Simulation summary

Task: estimate the r2SCAN result for KLi2H3S3 in Cm.
Answer: mass density 1.51 g cm⁻³, E_hull (compound itself excluded from the hull) 48 meV per atom and cohesive energy 3.04 eV/atom

Q: What does r2SCAN+U give for KVCl3 in P-1?
A: The mass density is 2.56 g cm⁻³ and the E_hull (compound itself excluded from the hull) is -13 meV per atom.

Q: What does r2SCAN give for Ba2ScO3F in I4mm?
A: The ΔE_f is -3.54 eV/atom.

Task: estimate the BEEF-vdW result for wurtzite BeO in P63mc.
Answer: volume 7.1 Å^3/atom
When BeO (P63mc) is measured, the volume is 6.90 Å³/atom (diffraction).